Computed values

According to HSE, gupeiite (Fe₃Si) (uniaxially strained by -3.6% along [110]) has a volume of 12.1 Å³/atom. Experimentally, unstrained Fe3Si (Fm-3m) has a volume of 11.24 Å³/atom (diffraction).

According to vdW-DF3-opt2, TlKCl₂ (space group R3̄m, no. 166) has a volume of 31.3 Å³/atom.

According to r²SCAN, ordered Zr₀.₇₅Ti₀.₂₅S₂ (space group P1, no. 1) has a volume of 20.0 Å³/atom.

According to HSE, Zn4SeTe3 (space group P3m1) has a volume of 27.5 Å³/atom.

According to r2SCAN+rVV10+SOC, LaCu₂Ge₂ (space group I4/mmm, no. 139) has a volume of 17.9 Å³/atom.

According to HSE, Ba₃SrAsSe₂I (space group Pm, no. 6) has a volume of 37.4 Å³/atom.

According to rVV10, Hf₂SnS₃Te₃ (space group P3m1, no. 156) has a volume of 27.3 Å³/atom.

According to WC, Ga₂AlAs₃ (space group I4̄m2, no. 119) has a volume of 23.0 Å³/atom.

According to TM, Mg₂ZnO₃ (space group I4/mmm, no. 139) (uniaxially strained by +0.8% along [001]) has a volume of 9.5 Å³/atom.

At the r2SCAN+SOC level, ordered InAs₀.₇₅Sb₀.₂₅ (space group R3m, no. 160) (-1% (0001) biaxial strain) shows a volume of 29.7 Å³/atom.

According to rev-vdW-DF2, θ-Al2O3 (space group C2/m) has a volume of 9.5 Å³/atom. Experimentally, it has a volume of 9.37 Å³/atom (diffraction).

According to r2SCAN+SOC, MgBe₅S₂Te₄ (space group P3m1, no. 156) (uniaxially strained by +3% along [0001]) has a volume of 21.8 Å³/atom.

According to PET-OMat-S (machine-learned potential), Pt₃Cu (space group I4/mmm, no. 139) has a volume of 14.8 Å³/atom.

According to PET-OMat-S (machine-learned potential), YFe₂Ga₂C (space group P4/mmm, no. 123) (+3% (001) biaxial strain) has a volume of 14.2 Å³/atom.

At the r2SCAN+SOC level, TiNb₂WP₄ (space group Pmm2, no. 25) shows a volume of 15.4 Å³/atom.

According to GGA-PBEsol, PdPtGe (space group P6₃mc, no. 186) has a volume of 15.6 Å³/atom.

According to r²SCAN, GaAl₂P₂As (space group P3m1, no. 156) (under 0.5 GPa pressure) has a volume of 21.1 Å³/atom.

According to GGA-PBEsol, Ba₈Cu₃Au (space group C2/m, no. 12) has a volume of 37.6 Å³/atom.

At the rev-vdW-DF2 level, Cs2TlTaSe4 (space group I-42m) shows a volume of 37.0 Å³/atom.

According to DFT-LDA, CoSn₂ (space group I4/mcm, no. 140) (uniaxially strained by -1.5% along [110]) has a volume of 17.2 Å³/atom. When unstrained CoSn2 (I4/mcm) is measured, the volume is 18.42 Å³/atom (diffraction).

According to HSE, RaCaSe₂ (space group R3̄m, no. 166) has a volume of 32.6 Å³/atom.

At the HSE06+D3 level, PNO₂F₆ (space group C2/m, no. 12) (under 3 GPa pressure) shows a volume of 10.9 Å³/atom.

At the HISS level, VTaO4 (space group F222) (remark: not the ground state) shows a volume of 12.0 Å³/atom.

According to HSE03, B₄N₂PAs (space group P3m1, no. 156) has a volume of 9.2 Å³/atom.